Compound & Symmetry & Case & Method & Remark & Result & lab value \\
\hline
Ag2Cu2TeO6 & - & (010) film, about 9 Å thick (on the ordered crystal's own axes), with Co for the outermost Cu & PBEsol & - & ionisation energy 4.84 eV & - \\
Al4InP3Sb2 & R3m & Sn_In defect, substituted fraction x = 1/4 & PBEsol & - & ΔE_sub 0.99 eV & - \\
Cd2CsP2Rb (11-20) surface & P-3m1 & slab thickness = 8.8 Å & mBEEF & - & ionisation energy 3.65 eV & - \\
CrAs2 & C2/m & - & PBEsol & - & min. internuclear distance 2.418 Å & - \\
HfNi2Si8Ti & P1 & V_Si⁰ defect (site 1 of 8), 36-atom cell, μi = μi(pure element) & r2SCAN & doubtful: a label or description may not fit the structure that was computed & energy of formation 0.57 eV & - \\
AlGa2Ni3 & P-3m1 & Zn_Ga defect, substituted fraction x = 1/12 & r2SCAN+SOC & - & ΔE_sub 0.16 eV & - \\
N2Sc2Zr & R-3m & - & PET-OMat-S (machine-learned potential) & - & ΔEf -1.56 eV per atom & - \\
Ba2Ni2Rh & R-3m & - & HISS & - & computed energy band gap 0.00 eV & - \\
SbScSeTe2 & C2/m & 2D form, 1-layer-thick film & HSE06+D3 & - & cleaving energy 0.22 J/m2 & - \\
SnNi3S2Se2 & C2 & neutral S-on-Sn antisite, 32-atom cell & TM & - & density of electronic states g(E) within roughly 0.4 eV on either side of the Fermi level 0.768 states/eV per atom & - \\
silver gallium ditelluride & I-42d & Hf_Ag defect, substituted fraction x = 1/8 & HSE06 & doubtful: the moment doesn't fit the electron count, so bands are partly filled on this k-mesh & computed widest gap in the density of states around EF 0.923 eV; computed HOMO-LUMO energy gap ΔEHL 0.000 eV; M_tot per cell 0.750 μ_B; max. atomic spin moment ms 0.440 μ_B & undoped AgGaTe2 (I-42d): band gap 1.36 eV \\
2H-molybdenum(IV) telluride & P6_3/mmc & Sc_Mo defect, substituted fraction x = 1/8 & SCAN+rVV10 & doubtful: the moment doesn't fit the electron count, so bands are partly filled on this k-mesh & M_tot per cell 2.889 μ_B; max. atomic spin moment ms 0.797 μ_B & - \\
Sn2SrTe3 & Pmc2_1 & In_Sn defect (6-fold site), substituted fraction x = 1/8 & HSE06 & - & computed widest gap in the density of states around EF 0.462 eV; computed HOMO-LUMO energy gap ΔEHL 0.000 eV & - \\
As3CuSn2 (0 1 0) surface & Cc & slab thickness = 12.4 Å & optPBE-vdW & - & workfunction 4.67 eV & - \\
In5Se8 & I-4m2 & V_Se⁰ defect (3-fold site), calculated in a cell of 26 atoms & r2SCAN+SOC & doubtful: the average over energy may be far from the value at the Fermi level itself, and can even change the other way & density of electronic states g(E) within roughly 0.4 eV on either side of the Fermi level 0.111 states/eV per atom & - \\
LiSrZnF6 & P312 & (11-20) surface, 7.7 Å film & r2SCAN+D4+SOC & - & workfunction 8.89 eV & - \\
FeGaIr & P-62m & - & r2SCAN & - & c13 100.9 GPa; c33 287.5 GPa; c44 54.84 GPa; max. atomic spin moment ms 3.232 μ_B; polycrystalline Poisson's ratio ν (Hill average) 0.337; isotropic aggregate VP 4.759 km/s & - \\
Al2Y8Zn (1 0 0) surface & C2/m & slab thickness = 8.8 Å & HSE06 & - & computed energy band gap 0.00 eV & - \\
BaCa2Mg2Sn2 & R-3m & Ag substituting for Mg, 1 in 8 & r2SCAN+rVV10+SOC & doubtful: it includes the strain energy of another functional's geometry & ΔE_sub -0.26 eV & - \\
Ca3La4 & - & thin film exposing the (101) face, ~11 Å thick ({771} of the parent cubic lattice), outermost Ca replaced by Sr & HSE06 & doubtful: this k-mesh is coarse for a metal & workfunction 2.79 eV & - \\
CuIn3La3Pt2 (10-10) surface & P-62m & slab thickness = 20.0 Å & r2SCAN+SOC & - & computed energy band gap 0.00 eV & - \\
Cr4CuS8Zn & F222 & S_i⁰ defect, 28-atom cell, μi = μi(pure element) & SevenNet-l3i5 (machine-learned potential) & - & energy of formation 1.96 eV & - \\
Mn2ZnZr3 (1 1 0) surface & P4/mmm & slab thickness = 9.0 Å & r2SCAN & - & density of electronic states g(E) within roughly 0.2 eV on either side of the Fermi level 0.847 states/eV per atom; DOS spin polarization near EF -42.31 %; max. atomic spin moment ms 3.187 μ_B & - \\
CaIrO3-type magnesium metasilicate & - & Co_Mg defect, substituted fraction x = 1/6 & PBEsol+SOC & - & M_tot per cell 2.995 μ_B; max. atomic spin moment ms 2.518 μ_B; largest magnitude of the atomic orbital moment μL 0.186 μ_B & - \\
FrPbBi & Imm2 & (010) surface, 7.2 Å film & optPBE-vdW & - & ionisation energy 3.52 eV & - \\
AsLiRb2 & Cmcm & - & HSE06 & - & computed widest gap in the density of states around EF 1.221 eV; computed HOMO-LUMO energy gap ΔEHL 1.221 eV & - \\
BiGaO3 & Pcca & (001) surface, 5.0 Å film & HSE06 & - & average nearest-neighbor distance 2.028 Å; separation of the film's two opposite outermost atomic planes 2.985 Å; min. internuclear distance 1.917 Å & - \\
Ru2V5 (0 0 1) surface & C2/m & slab thickness = 13.1 Å & LDA & - & density of electronic states g(E) within roughly 0.2 eV on either side of the Fermi level 0.908 states/eV per atom & - \\
MgPtRhSc (1 1 0) surface & F-43m & slab thickness = 8.9 Å & PBEsol & - & specific surface energy 1.59 J/m2 & - \\
V8Co & I4/mmm & (110) surface, 6.2 Å film & r2SCAN+rVV10 & - & workfunction 5.01 eV & - \\
delta-elemental chromium & - & Mg_Cr defect (12-fold site), Mg doping level: 12.5% & r2SCAN & - & density of electronic states g(E) within roughly 0.4 eV on either side of the Fermi level 0.710 states/eV per atom & - \\
Mo2Nb3W3 & R-3m & - & PBEsol & - & density of electronic states g(E) within roughly 0.4 eV on either side of the Fermi level 0.535 states/eV per atom & - \\